Simulation summary

- monoclinic TlKRb2Br4 [P2/m, no. 10]: PBEsol atomic volume 37.6 Å³/atom
- hexagonal ScTe [P-6m2, no. 187]: rev-vdW-DF2 atomic volume 25.0 Å³/atom [measured: ScTe (P63/mmc): volume = 24.71 Å³/atom (293 K, diffraction)]
- cubic Na3Sb, +1% axial strain in the [001] direction: HSE06 atomic volume 25.9 Å³/atom [measured: unstrained Na3Sb (P63/mmc): volume = 29.48 Å³/atom (diffraction)]
- wurtzite CdSe: PET-OMat-S (machine-learned potential) atomic volume 29.9 Å³/atom [measured: volume = 28.05 Å³/atom (diffraction)]
- tetragonal ZnGeP2 [P-4m2, no. 115], ε_biax = +2% in the (001) plane: PET-MAD-S 1.6 (machine-learned potential) atomic volume 20.4 Å³/atom [measured: unstrained ZnGeP2 (I-42d): volume = 20.05 Å³/atom (diffraction)]
- Na2ZnSnS4 [I-42m]: r2SCAN atomic volume 24.8 Å³/atom
- VRh3 [Pm-3m], -1.2% uniaxial strain along [001]: SCAN atomic volume 13.2 Å³/atom [measured: unstrained VRh3 (Pm-3m): volume = 13.66 Å³/atom (diffraction)]
- monoclinic HfSnK2Te3Se [Pm, no. 6]: mBEEF atomic volume 33.1 Å³/atom
- trigonal K6O2Te [P-31m, no. 162]: PBEsol atomic volume 33.6 Å³/atom
- cubic GaIrTiSr [F-43m, no. 216]: PBEsol atomic volume 17.5 Å³/atom
- tetragonal Zn2MnBa2Sb2O2 [I4/mmm, no. 139]: HSE06 atomic volume 21.8 Å³/atom
- orthorhombic CuIrTi [Cmcm, no. 63]: PET-OMAD-S (machine-learned potential) atomic volume 14.2 Å³/atom
- trigonal LiI [P-3m1, no. 164]: HSE06+D3 atomic volume 32.5 Å³/atom [measured: LiI (Fm-3m): volume = 27.00 Å³/atom (diffraction)]
- rhombohedral LiK2P [R3m, no. 160]: LDA atomic volume 25.5 Å³/atom
- monoclinic GaAlFe4B4 [C2/m, no. 12]: HSE06 atomic volume 9.2 Å³/atom
- NiSi2 [Fm-3m]: LDA atomic volume 12.8 Å³/atom [measured: volume = 13.17 Å³/atom (diffraction)]